NiIr7 (space group Fm-3m) by r2SCAN → net magnetic moment μ 0.3 μ_B/atom
CuIrSc(101) surface (space group Imma) by r2SCAN → E_vac − EF 3.3 eV
hP12-WB₂(101̄2) surface (space group P6₃/mmc) by the study of adsorption in HSE06+D4 (starting from r2SCAN's structures) → ΔE_ads of O (HSE06-D4) -1.52 eV
Ti₃SiO(130) surface (space group Cmcm) by r2SCAN → r²SCAN adsorption energy of F -2.859 eV
Cu₃PSe₂S₂ (space group Pmn2₁), neutral Cu-site vacancy (V(Cu)) by r2SCAN → ΔM_tot per vacancy 0.00 μ_B
CuPt-ordered GaInP₂ by HSE06+D3 → calculated energy band gap 1.7 eV [lab value: band gap = 1.85 eV (CuPt-ordered, 298 K, ordered alloy, smallest gap observed)]
Sr₇Zr₈SbB₁₆O₄₈ (space group P1) by r2SCAN0 (remark: the magnetic order is undecided) → maximum local moment m_max 0.19 μ_B, saturation magnetic polarisation Js 0.01 T
CuCd2InS4 (space group I-4) by HSE06 → calculated energy band gap 1.5 eV
laihunite (Fe₃Si₂O₈) by r2SCAN → V/N 11 Å³/atom
Sc₂GeTe₄ (space group C2/m) by G0W0 from r2SCAN (with r2SCAN's spin-orbit coupling added) → calculated G0W0+SOC direct band gap 1.27 eV, calculated ΔEg (direct minus fundamental, SOC-corrected G0W0) 0.41 eV
Sn₁₅HfS₃₂(022̄1) surface (space group R3̄m) by r2SCAN → surface energy per unit area 0.4 J m-2
RuSn₃Ag₈Te₄S₈(113) surface (space group Fmm2) by r2SCAN+rVV10 → surface energy per unit area 0.5 J m-2
SnSrO₃ (space group Cmcm) by r2SCAN → ρ 6.37 g cm⁻³, decomposition energy ΔEd (compound minus competing phases) -34 meV atom⁻¹, crystal binding energy relative to isolated atoms 5.19 eV atom⁻¹ [lab value: SnSrO3 (orthorhombic, Pnma): density = 6.56 g/cm³ (powder, X-ray density)]
rock-salt MgS (space group Fm-3m) by r2SCAN+rVV10 → V/N 17 Å³/atom [lab value: volume = 17.61 Å³/atom (diffraction)]
Ca3Au3In (space group Pnma) by r2SCAN → incompressibility 57 GPa
BaSb₂O₆ (space group P3̄1m) by r2SCAN → elongation of the Wulff polyhedron 1, flatness of the Wulff polyhedron 1.29, Wulff-averaged surface energy 0.88 J m-2, 5 nm particle formation energy -1.961 eV atom⁻¹, sphericity of the Wulff shape 0.92, {0001} Wulff area fraction 5.4 %